Calculated properties

At the r²SCAN level, Na₂MnFeF₆ (C2/m) (remark: not the ground state) shows a total magnetic moment per atom of 0.90 μ_B/atom.

According to LDA (VWN), LuFe₂B₂ (I4/mmm) has a total magnetic moment per atom of 0.50 μ_B/atom.

According to LDA, B20 MnSi (uniaxially strained by +0.8% along [111]) has a total magnetic moment per atom of 0.31 μ_B/atom. When MnSi (P213) is measured, the net moment is 0.2 μB/atom (at 5 K, from the saturated magnetisation, on a single crystal).

According to optB88-vdW, L12 CrPt₃ has a total magnetic moment per atom of 0.69 μ_B/atom. Experiment gives it a saturation moment per atom of 0.63 μB (spontaneous magnetization).

At the LDA level, VReS₃Se (P3m1) shows a total magnetic moment per atom of 0.00 μ_B/atom.

According to PBEsol, L12 Fe₃Pt (uniaxially strained by -2% along [001]) has a total magnetic moment per atom of 1.99 μ_B/atom. When unstrained Fe0.75Pt0.25 (alloy, Fm-3m) is measured, the saturation moment per atom is 2.27 μB (experiment).

According to PBEsol, ordered HgMn₂Se₂.₅Te₀.₅ (P3m1) has a total magnetic moment per atom of 1.66 μ_B/atom.

At the PBEsol+U level, ilmenite CoSnO₃ (R3̄) (at the lattice parameters of MnSnO₃) shows a total magnetic moment per atom of 0.00 μ_B/atom.

According to PBEsol, CrCoAs (P4/nmm) (+4.5% biaxial strain in the (001) plane) has a total magnetic moment per atom of 0.73 μ_B/atom.

According to PBE, TiVO₄ (P2₁/m) ((100) plane strained biaxially by -3%) has a total magnetic moment per atom of 0.17 μ_B/atom.

According to r²SCAN, MnTe (Cmcm) (uniaxially strained by +2.4% along [010]) has a total magnetic moment per atom of 0.00 μ_B/atom.

According to PBE, Sr2HfRuO6 (I4/m) has a total magnetic moment per atom of 0.20 μ_B/atom.

According to LDA, MgFe2O4 (Fd-3m) (remark: not the ground state) has a total magnetic moment per atom of 1.39 μ_B/atom. Measurements on MgFe2O4 (Fd-3m) find a saturation moment per atom of 0.157 μB (spinel, extrapolated to 0 K).

According to r²SCAN, L12 AlNi₃ has a total magnetic moment per atom of 0.22 μ_B/atom. Experiment gives AlNi3 (Pm-3m) a saturation moment per atom of 0.0563 μB (magnetization measurement).

According to revPBE, ZrTi₂VO₈ (Cmm2) has a total magnetic moment per atom of 0.08 μ_B/atom.

According to LAK, NaLa₂FeO₆ (R3̄) ((112̄0) plane strained biaxially by -1%) has a total magnetic moment per atom of 0.30 μ_B/atom.

According to LDA+U, TiTaO4 (Cmmm) (at 5 GPa) has a total magnetic moment per atom of 0.09 μ_B/atom.

At the rev-vdW-DF2 level, CuGe2Pb3O6 (P4mm) shows a total magnetic moment per atom of 0.01 μ_B/atom.

At the LDA level, PtPdNi2 (Pmmm) shows a total magnetic moment per atom of 0.52 μ_B/atom.

At the PBE level, LaFeGa₃ (P6₃/mmc) shows a total magnetic moment per atom of 0.40 μ_B/atom.

According to LDA, CoAgAl2 (P4/mmm) (-3.6% biaxial strain in the (001) plane) has a total magnetic moment per atom of 0.00 μ_B/atom.

According to revTPSS, Pt₄VSi₃ (Pm) has a total magnetic moment per atom of 0.24 μ_B/atom.

According to PBE, FeCo₂NiB₄ (Pm) (at 8 GPa) has a total magnetic moment per atom of 0.00 μ_B/atom.

According to r²SCAN, hcp Co has a total magnetic moment per atom of 1.69 μ_B/atom. As measured, Co (P63/mmc) has a saturation moment per atom of 1.72 μB (extrapolated to 0 K).